According to B3LYP, AlB2-type HfB2 (P6/mmm) has a polycrystalline shear modulus G of 240 GPa, an E_iso of 544 GPa, an aggregate Poisson's ratio of 0.134, a C11 of 600 GPa, a C12 of 68.6 GPa and a C13 of 115 GPa. Measurements on it find a shear modulus of 223 GPa (ceramic), a Young's modulus of 500 GPa (298 K) and a Poisson's ratio of 0.12 (polycrystal).
According to DFT (r2SCAN), SnNb2O6 (C2/c) has a cell volume per atom of 13.0 Å3/atom. In experiments on it, the volume is 12.87 Å³/atom (diffraction).
According to PBE0, ZnTmCsTe3 (Cmcm, No. 63) (remark: 4f levels left out) has a computed minimum direct band gap of 2.80 eV.
At the PBE+D3 level, TeCl4 (C2/c, No. 15) shows a computed minimum direct band gap of 3.03 eV.
According to optB86b-vdW, KEuPSe4 (P21/m) has a formation energy of -1.00 eV atom⁻¹.
At the HSEsol level, Mn2CaO4 marokite shows a μ_spin(Mn) of 3.23 μB. Experiment gives it an ordered moment of 3.6 μB (orthorhombic, for Mn, 4.2 K).
At the DFT-LDA level, Bi2Ge3O9 (P6_3/m, No. 176) shows a computed minimum direct band gap of 2.97 eV.
At the evGW0 level, ReK2H9 (P-62m, No. 189) (on the r2SCAN structure) shows a computed minimum direct band gap of 8.36 eV.
At the r²SCANh level, GdCd4O(BO3)3 (Cm) shows a length of lattice vector a of 7.917 Å, a b-axis length of 15.676 Å, a cell length c of 3.523 Å and an angle β between lattice vectors a and c of 100.15 °.
According to G₀W₀@r²SCAN, orthorhombic ZnSiN2 (on the r2SCAN structure) has a computed minimum direct band gap of 5.59 eV.
At the QSGW level, m-GaTe (on the r2SCAN+rVV10 structure) shows a computed minimum direct band gap of 2.23 eV. As measured, it has a band gap of 1.7 eV (monoclinic).
At the revPBE+D3 level, Ti4BaO9 (Pmmn, No. 59) (remark: of the electrons alone, at long wavelengths) shows a refractive index n of 2.38 and a Δn of 0.0768. Experiment gives it a refractive index of 2.38 (orthorhombic, at 589 nm, least principal value).